Computed values

## Rb2VO3 (rubidium vanadium oxide) in Cmce
DFT (r2SCAN) results
largest spin moment on one atom: 0.830 μB

## PbS2 in P42/nmc
PBE+D3(BJ) results
volume: 25.8 Å³ per atom

## BeLa2Sb2Te in P-6m2, at 1.5 gigapascals
DFT (PBE) results
electron effective mass: 0.53 electron masses

## HfZr6TiN8 (hafnium zirconium titanium nitride) in P2/m, +3% strain applied along the [010] axis
SevenNet-l3i5 (machine-learned potential) results
volume: 12.0 Å³ per atom

## HfTi2Se6, sheet, -1.2% uniaxial strain in its plane, at right angles to a shortest lattice vector
DFT (PBEsol) results
mean distance to the nearest neighbour: 2.555 Å
height between the outermost atoms: 3.138 Å
shortest distance from Hf to its first shell of neighbours: 2.624 Å
longest distance from Hf to its first shell of neighbours: 2.633 Å
transverse strain in the plane: 0.315 %

## Ag7MnAs4 (silver manganese arsenide) in P-42m, at 1 gigapascals
DFT (PBEsol) results
magnetic moment: 0.25 μB per atom

## Ag2GaAlO4 (silver gallium aluminum oxide) in P-3m1
DFT (PBE) results
theoretical band gap: 0.99 eV

## intermetallic IrRh in Pmmm
RPBE results
volume: 14.5 Å³ per atom

## PTeBiSe2, sheet
DFT (PBE) results
remark: doubtful
electron affinity: 4.58 eV

## MgPbO2 (magnesium lead oxide) in P4mm, same cell size and shape as MgSnO2
HSE06@PBE results
theoretical band gap: 2.91 eV

## δ-AuSn in P63/mmc, -4.5% biaxial strain in the (11-20) plane
WC results
density of states within about 0.2 eV of the Fermi level: 0.365 states/eV per atom
energy relative to the unstrained cell: 41.01 meV/atom
mean in-plane stress, positive in tension: -6.459 GPa

## GeSiO4 in I-4, biaxially strained by -1.2% in the (110) plane
PET-OMat-S (machine-learned potential) results
volume: 15.7 Å³ per atom

## Mn6O11F in Amm2
PBE+U results
volume: 10.0 Å³ per atom

## Sc2In3AlN6 (scandium indium aluminum nitride) in Fmmm, ordered, space group Fmmm, 50% unlike pairs
DFT (PBE) results
energy relative to the Pmmm order: -6.022 meV/atom

## tantalum in Fm-3m
DFT (r2SCAN) results
volume: 18.7 Å³ per atom
measured: Ta (P-421m): volume 18.44 Å³/atom (295 K, diffraction)

## bismuth-IV, [010], [100] shear strain component = +5.4%
rVV10 results
remark: doubtful: the k-mesh, or the interpolation on it, may be too coarse
density of states within about 0.2 eV of the Fermi level: 0.552 states/eV per atom

## Si2CGe in P3m1, -1.2% uniaxial strain along [0001]
WC results
density of states within about 0.2 eV of the Fermi level: 0.212 states/eV per atom
mean Fermi velocity: 4.739 10⁵ m/s

## 2H-barium manganite in P63/mmc, biaxially strained by +1% in the (10-10) plane
DFT (PBEsol) results
remark: not the ground state
volume: 13.7 Å³ per atom
measured: unstrained BaMnO3 (P63/mmc): volume 13.54 Å³/atom (diffraction)

## NbMo2Se4 (niobium molybdenum selenide) in C2/m
DFT (PBE) results
volume: 19.4 Å³ per atom

## ScInN2 (scandium indium nitride) in P4/mmm
optB88-vdW results
formation energy: -1.12 eV per atom

## intermetallic Pt2GaBi in Pmmn, biaxially strained by -2% in the (001) plane
DFT (PBEsol) results
longest distance from Pt to its first shell of neighbours: 2.959 Å
strain normal to the (001) plane: 3.368 %

## Co2ZrSi2 (cobalt zirconium silicide) in I4/mmm
LDA (VWN) results
density of states within about 0.2 eV of the Fermi level: 0.549 states/eV per atom

## IrCo3GeSi3 in R3, +2% strain applied along the [11-20] axis
SevenNet-0 (machine-learned potential) results
energy relative to the unstrained cell: 2.140 meV/atom
uniaxial stress, positive in tension: 2.756 GPa

## HfTiVN3 (hafnium titanium vanadium nitride) in P3m1, same cell size and shape as HfTiNbN3
DFT (PBEsol) results
density of states within about 0.2 eV of the Fermi level: 0.544 states/eV per atom

## PbSrTa2O6 (lead strontium tantalum oxide) in P4/mmm
DFT (r2SCAN) results
lattice constant a: 4.037 Å
lattice constant c: 8.109 Å
density: 9.459 g/cm³
mean distance to the nearest neighbour: 2.180 Å
shortest distance from O to its first shell of neighbours: 2.006 Å
longest distance from O to its first shell of neighbours: 2.048 Å

## Nb3Co2Ni2Si5 (niobium cobalt nickel silicide) in Pmm2
DFT (PBE) results
density of states within about 0.4 eV of the Fermi level: 0.416 states/eV per atom

## ZrCoP (zirconium cobalt phosphide) in F-43m
PET-OMat-S (machine-learned potential) results
longitudinal speed of sound in a polycrystal: 6.615 km/s
transverse speed of sound in a polycrystal: 3.644 km/s
elastic Debye temperature: 486.4 K

## SnGe3Se4 in Pm
DFT-LDA results
remark: doubtful: it includes the strain energy of another functional's geometry
formation energy: -0.25 eV per atom

## CaZn3O4 (calcium zinc oxide) in Pm
rigid-ion Morse (force field) results
volume: 13.1 Å³ per atom

## Hf2TiO6 (hafnium titanium oxide) in P-3m1, same cell size and shape as Hf2ZrO6
DFT (r2SCAN) results
hole mass (harmonic mean over directions): 0.703 m_e

## NaSr2CBr in P4mm
PET-MAD-S 1.6 (machine-learned potential) results
lowest optical phonon at the zone centre (negative if imaginary): 46.33 cm⁻¹

## cubic spinel manganese(II,III) oxide in Fd-3m
DFT (PBEsol) results
lattice constant a: 8.372 Å
density: 5.180 g/cm³
mean distance to the nearest neighbour: 1.987 Å
measured: a = 8.7 Å (γ, cubic); Mn3O4 (hausmannite (alpha), I41/amd): density 4.84 g/cm³